DFT results

Co<sub>4</sub>Pd (#139), ε<sub>biax</sub> = +1.5% in the (100) plane by PET-OMat-S (machine-learned potential) -> volume 12.1 Å3/atom
As<sub>3</sub>PbPd<sub>4</sub>Sr<sub>2</sub> (#115), ε<sub>biax</sub> = -1.5% in the (110) plane by GGA-PBEsol -> volume 20.4 Å3/atom
C<sub>18</sub>H<sub>12</sub>F<sub>4</sub> (#2), ε_[010] = -1%, uniaxial by HSE06+D3 -> volume 10.1 Å3/atom [lab value: unstrained C18H12F4 (P-1): volume = 10.41 Å³/atom (183 K, diffraction)]
Sn2Ti2S3Te5 (P3m1) by r²SCAN+rVV10 -> volume 26.4 Å3/atom
CSi<sub>5</sub>Sn<sub>4</sub> (#160), ε<sub>biax</sub> = +0.5% in the (11-20) plane by r²SCAN -> volume 23.7 Å3/atom
CsK<sub>3</sub>S<sub>2</sub> (#115) by HSE -> volume 37.2 Å3/atom
Cu4Sb4Se3STe4 (Pm), -1% biaxial strain in the (001) plane by rev-vdW-DF2 -> volume 25.3 Å3/atom
GaN<sub>4</sub>ScY<sub>2</sub> (#12) by DFT-LDA -> volume 12.1 Å3/atom